Simulation summary

At the HSE06 level, Al2Sc3N5 [C2/m] shows a ⟨d⟩ from the Al site to its 6 NNs of 2.117 Å.

At the optPBE-vdW level, TiTa2W3 [Cmm2] shows a volume of 17.0 A^3/atom.

At the PBEsol+D3(BJ) level, Ga5P4As [Imm2] shows a hole effective mass (harmonic mean over directions) of 0.202 m0.

At the DSH level, RaPH [R3m] shows a computed band gap E_g of 2.21 eV.

According to LDA, LaIr2B2N [I4/mmm] has an average DOS within approximately ±0.2 eV of the Fermi level of 0.184 states/eV per atom.

According to HSE06, CsH2I [Pmmn] has a computed band gap E_g of 5.49 eV.

According to r2SCAN, RuPtO4 [Cmmm] (4 GPa) (remark: doubtful) has a min. optical phonon freq. at Γ (imag. as negative) of 106.0 cm^-1.

According to r2SCAN, TaW3 [P4/mmm] has a min. optical phonon freq. at Γ (imag. as negative) of 150.3 cm^-1.

According to r2SCAN+rVV10, HfWPtS6 [P3m1] has a min. optical phonon freq. at Γ (imag. as negative) of 23.34 cm^-1.

According to r2SCAN, PbGe8Si3 [P3m1] (1 GPa) has a min. optical phonon freq. at Γ (imag. as negative) of 33.24 cm^-1.

When unstrained Au (P63/mmc) is measured, the volume is 17.77 Å³/atom (diffraction). According to r2SCAN, hcp gold (-1% [11-20] uniaxial strain) has a volume of 17.5 A^3/atom.

According to r2SCAN, Hf3CN2 [Immm] (keeping the Ti3CN2 lattice) has a resistivity ρ at 300 K of 6.3 μΩ·cm.

According to LDA, Nb3VAu3 [P-6m2] (remark: not the ground state; doubtful: it includes the strain energy of another functional's geometry) has an enthalpy of mixing ΔH_mix from the P6/mmm end members Nb4Au3 and V4Au3 of 60.99 meV atom⁻¹.

According to PBEsol, LiCd2AlSe4 [I-4] (4 GPa) has a static ε_r of 8.8.

At the LDA (VWN) level, CaInGeH [P3m1] shows a CBM effective mass of 0.26 m0.

At the PET-OMAD-S (machine-learned potential) level, mercury telluride [P3221] ((11-20) in-plane biaxial strain of +1%) shows a min. optical phonon freq. at Γ (imag. as negative) of 15.35 cm^-1.

According to HLE16, MgCd2S3 [P3m1] has a computed smallest valence-to-conduction band gap at the same k-point of 2.934 eV.

At the SevenNet-l3i5 (machine-learned potential) level, Cs2AuBr [P4/mmm] shows a formation energy of -1.08 eV atom⁻¹.

According to HISS, YW2Si2C [P4/mmm] has an average DOS within approximately ±0.2 eV of the Fermi level of 0.251 states/eV per atom.

At the Stillinger-Weber (force field) level, Cd3ZnS2Te2 [Pmm2] shows a volume of 27.7 A^3/atom.

As measured, HgS (P3121) has a band gap of 2.0 eV (red form). According to HSE06, mercury sulfide [R3m] has a computed smallest valence-to-conduction band gap at the same k-point of 0.430 eV.

At the B3PW91 level, monoclinic hafnium molybdate [C2/c] ((001) in-plane biaxial strain of +2%) shows a computed band gap E_g of 4.61 eV.

At the SCAN+rVV10 level, Ba2TlVO6 [Fm-3m] (remark: doubtful) shows a hole effective mass (harmonic mean over directions) of 0.772 m0.

According to LDA, Au2CuZn [P4/mmm] has an average DOS within approximately ±0.2 eV of the Fermi level of 0.269 states/eV per atom.

At the r2SCAN level, Zr3NbV4Ge4 [I4mm] shows an average DOS within approximately ±0.4 eV of the Fermi level of 0.463 states/eV per atom.

According to PBEsol, Sc4GaB3O12 [P-1] has a Voigt–Reuss–Hill shear modulus of 27.14 GPa, an E_VRH of 73.01 GPa, a Poisson's ratio (Voigt–Reuss–Hill average) of 0.345, an aggregate compressional wave velocity V_P of 5.747 km/s and a S-wave velocity of the polycrystalline material of 2.796 km/s.

At the PBEsol level, TiMnRhSi [F-43m] shows a formation energy of -0.81 eV atom⁻¹.

At the TM level, Al3NPAs [P3m1] (+1% biaxial strain in the (11-20) plane) shows a computed band gap E_g of 0.00 eV.

At the r2SCAN level, In3GaPSb3 [R3m] (at 1 GPa) shows a volume of 30.6 A^3/atom.

As measured, Zr2Co (I4/mcm) has a formation enthalpy of -79.19 kJ/mol (298 K, direct synthesis calorimetry). At the HSE06 level, Zr2Co [I4/mmm] shows a formation energy of -0.33 eV atom⁻¹.

At the r2SCAN level, BiInS3 [R-3] shows a formation energy of -0.57 eV atom⁻¹.

At the PBEsol level, Rb2H2S [C2/c] shows a formation energy of -0.64 eV atom⁻¹.